an optimally tuned hybrid (PBE-based) gives Hg1 O4 Sm2 [#12] (remark: 4f levels left out) a theoretical excess of the least direct gap over the band gap, by the optimally tuned hybrid of 0.08 eV, a tuned share of exact exchange at short range of 21.6 % and a spread of the Wannier function that it's tuned on of 1.62 Å². r2SCAN meta-GGA predicts that K1 Pd2 Sb1 [#62] has a density of 6.73 g/cm³, an energy above competing phases of 77 meV/atom, a cohesive energy of 3.31 eV/atom and a states at Fermi level of 0.41 per eV per atom. r2SCAN meta-GGA predicts that Ge8 Mn11 [#62] has a formation energy of -0.15 eV per atom. r2SCAN meta-GGA gives MnAgSn [F-43m] a magnetic moment of 1.41 μB per atom. r2SCAN+rVV10 gives In1 N4 P1 Zn2 [#7] a formation energy of -0.50 eV per atom. r2SCAN meta-GGA predicts that Cr1 Ni2 S4 [#12] has a density of 4.56 g/cm³, an energy above competing phases of 76 meV/atom, a cohesive energy of 4.13 eV/atom and a states at Fermi level of 0.40 per eV per atom. HSE06 hybrid DFT gives O11 Sr1 Ta4 [#182] a theoretical band gap of 5.12 eV. r2SCAN meta-GGA gives the (100) surface of KNa2CuO2 [I4mm] a surface energy of 0.50 J/m². r2SCAN meta-GGA predicts that the Bi1 O24 Sc7 Y8 (02-3) surface [#2] has an ionization energy of 5.52 eV. r2SCAN meta-GGA predicts that the Au2 Ca1 Si1 (120) surface [#14] has a work function of 3.79 eV. r2SCAN meta-GGA predicts that Ca2LuNbO6 [P21/c] has a density of 5.77 g/cm³, an energy above competing phases of -5 meV/atom and a cohesive energy of 6.60 eV/atom. r2SCAN meta-GGA gives Co3 Ni1 Si8 [#221] a magnetic moment of 0.00 μB per atom. r2SCAN meta-GGA predicts that the Ba1 Pd2 Zn2 (111) surface [#70] (remark: on (111), S next to Ba, H to Pd) has a barrier to splitting adsorbed H2S in r2SCAN of 0.04 eV. r2SCAN+rVV10 predicts that dipotassium pentasulfide [#19] has a formation energy of -0.72 eV per atom. In the lab, it shows a formation enthalpy of -469 kJ/mol (powder, 298.15 K, National Bureau of Standards selected value from evaluated thermochemical measurements). r2SCAN with the RPA's correction gives Al5 Cu1 W2 [#115] a mean energy of a set of vacancies with the RPA's correction of 1.99 eV. r2SCANh predicts that As2 K2 Pt1 [#63] has a volume of 28.2 Å³ per atom. the study of a defect (r2SCAN+rVV10, against HSE06's band edges) predicts that Cr on Ge's site in Ag2ZnGeTe4 [I-4] has a defect's formation energy in mid-gap, under the growth that favours it of 1.42 eV. r2SCAN meta-GGA gives the Co1 Fe5 Ga2 (041) surface [#55] an adsorption energy of O by r2SCAN of -0.64 eV, an adsorption energy of N by r2SCAN of -0.29 eV and an adsorption energy of N less that of O by r2SCAN of 0.359 eV. HSE06 hybrid DFT predicts that BaAu2SiSe4 [I222] has a theoretical least direct gap of 1.55 eV and a theoretical band gap with spin-orbit coupling of 1.32 eV. r2SCAN meta-GGA gives Ba3 O7 Sr4 [#166] an electronic permittivity by r2SCAN of 3.71. r2SCAN meta-GGA gives fcc Ca [Fm-3m] a shear modulus of 9 GPa and a Young's modulus of 24 GPa. As measured, it has a shear modulus of 7.4 GPa (fcc) and a Young's modulus of 19.6 GPa (α (Cu type, fcc), 348 K). DFT (PBEsol) predicts that orthorhombic perovskite strontium zirconium oxide [#62] has a magnetic moment of 0.00 μB per atom. r2SCAN+rVV10 predicts that the lanthanum monogermanide (010) surface [#63] has a surface energy of 1.09 J/m². r2SCAN+rVV10 predicts that Sb1 Sc3 Te2 [#166] has a surface energy of the lowest termination of the easiest face of 0.72 J/m² and a work function of the lowest termination of the easiest face of 3.92 eV.